Computed values

When orthorhombic Ba2SnO4 (No. 55) is calculated with HSE, the calculated smallest valence-to-conduction band gap at the same k-point is 4.029 eV.
We ran MACE-MPA-0 (machine-learned potential) on orthorhombic Mg2PtO4 (No. 55) and found that its formation energy is -1.90 eV/atom.
When rhombohedral Na2CaGeCl6 (No. 146) (P = 1 GPa) is calculated with HSE, the calculated smallest valence-to-conduction band gap at the same k-point is 5.065 eV.
When orthorhombic Cd4MgTe5 (No. 44) is calculated with PET-MAD-S 1.6 (machine-learned potential), the mean atomic volume is 34.9 Å3/atom.
We ran HSE on monoclinic CaMg2Ga2N4 (No. 8) and found that its calculated smallest valence-to-conduction band gap at the same k-point is 2.885 eV.
When Cs4K2Rb2Se3S (Fmm2) is calculated with GGA-PBEsol, the formation energy is -1.06 eV/atom.
When monoclinic ZnGa2S2Te2 (No. 5) is calculated with r2SCAN+D3(BJ)-ATM, the lowest optical phonon frequency at Γ (imaginary shown as negative) is 68.54 cm⁻¹, the mean clamped-ion dielectric constant is 7.307 and the static refractive index n(0) averaged over directions is 2.703.
When SnSi3CGe3 (P3m1) is calculated with GGA-PBEsol, the mean atomic volume is 19.8 Å3/atom.
We ran GGA-PBEsol on orthorhombic RbLi2F3 (No. 71) and found that its formation energy is -2.84 eV/atom.
We ran PET-MAD-S 1.6 (machine-learned potential) on InBiTe2 (R-3m) and found that its bulk elastic modulus is 32 GPa.
We ran r²SCAN on orthorhombic Cs3TaSe2Po2 (No. 42) and found that its transverse sound velocity vt of the polycrystalline aggregate is 0.872 km s⁻¹ and its Debye temperature from elastic constants is 80.67 K.
We ran DFT-LDA on LuZn2In (Fm-3m) and found that its c44 is 31.35 GPa, its Poisson's ratio νH in the Hill approximation is 0.354, its longitudinal sound velocity vl (polycrystalline) is 3.487 km s⁻¹, its transverse sound velocity vt of the polycrystalline aggregate is 1.657 km s⁻¹ and its Debye temperature from elastic constants is 211.9 K.
When monoclinic Na2ThAu2Se4 (No. 12) is calculated with MGGAC, the harmonic average of the effective mass of holes over crystal directions is 0.430 m₀.
When trigonal CsRb2At3 (No. 164) is calculated with r²SCAN, the formation energy is -1.78 eV/atom.
When Na6AgAuO2 (P-6m2) is calculated with HSE, the calculated energy band gap is 1.42 eV.
When beta-Nb2C is calculated with DFT-LDA (remark: doubtful: it includes the strain energy of another functional's geometry), the ΔE relative to P-3m1 is -13.05 meV atom⁻¹.
We ran r²SCAN on orthorhombic Hf2TiSi6 (No. 21) and found that its mean atomic volume is 15.4 Å3/atom.
We ran r²SCAN on orthorhombic TiIr (No. 65) and found that its ρ(300 K) is 28.8 micro-ohm cm.
We ran GGA-PBEsol on rhombohedral LiScTe2 (No. 166) (remark: without LO-TO splitting) and found that its ω_max(Γ) is 265 cm⁻¹.
We ran PET-MAD-S 1.6 (machine-learned potential) on InGa2BAs4 (R3m) and found that its bulk elastic modulus is 69 GPa.
When orthorhombic Ni2PdSe4 (No. 65) is calculated with HISS, the density of states within about 0.4 eV of the Fermi energy is 0.415 states/eV per atom.
When tetragonal In2GaAl2As5 (No. 119) is calculated with optB88-vdW (remark: doubtful: it includes the strain energy of another functional's geometry), the formation energy is -0.39 eV/atom.
When AlTe (Fm-3m) (-0.75% uniaxial strain along [001]) is calculated with r²SCAN (remark: without LO-TO splitting), the ω_max(Γ) is 143 cm⁻¹.
We ran HSE on monoclinic Ag3AlGa2Se6 (No. 5) and found that its calculated energy band gap is 1.20 eV.
In the lab, unstrained CuSnF6 (P-1) shows a volume of 13.44 Å³/atom (diffraction). We ran HSE on triclinic CuSnF6 (No. 2) (-3% strain applied along the [010] axis) and found that its mean atomic volume is 14.0 Å3/atom.
We ran PBEsol+SOC on Ca2DyS3 (P-3m1) and found that its net magnetic moment μ is 0.73 μB per atom.
We ran WC on Pb3Hf2O7 (I4/mmm) and found that its mean atomic volume is 14.8 Å3/atom.
We ran MACE-MPA-0 (machine-learned potential) on tetragonal Nb3WMo4 (No. 123) and found that its mean atomic volume is 16.6 Å3/atom.
We ran r2SCAN+SOC on monoclinic LuSc3C2F4 (No. 8) (remark: doubtful) and found that its harmonic average of the effective mass of holes over crystal directions is 1.025 m₀.
When monoclinic Zr2N2O (No. 12) is calculated with GGA-PBEsol, the calculated smallest valence-to-conduction band gap at the same k-point is 2.434 eV.
When rhombohedral LiAgTa2Se6 (No. 146) is calculated with GGA-PBEsol, the Debye temperature from elastic constants is 191.4 K.
We ran evGW0@PBEsol on triclinic Ge3Se4O2 (No. 1) (+2.4% equibiaxial strain in (010), other strain components zero) and found that its calculated smallest valence-to-conduction band gap at the same k-point is 2.681 eV.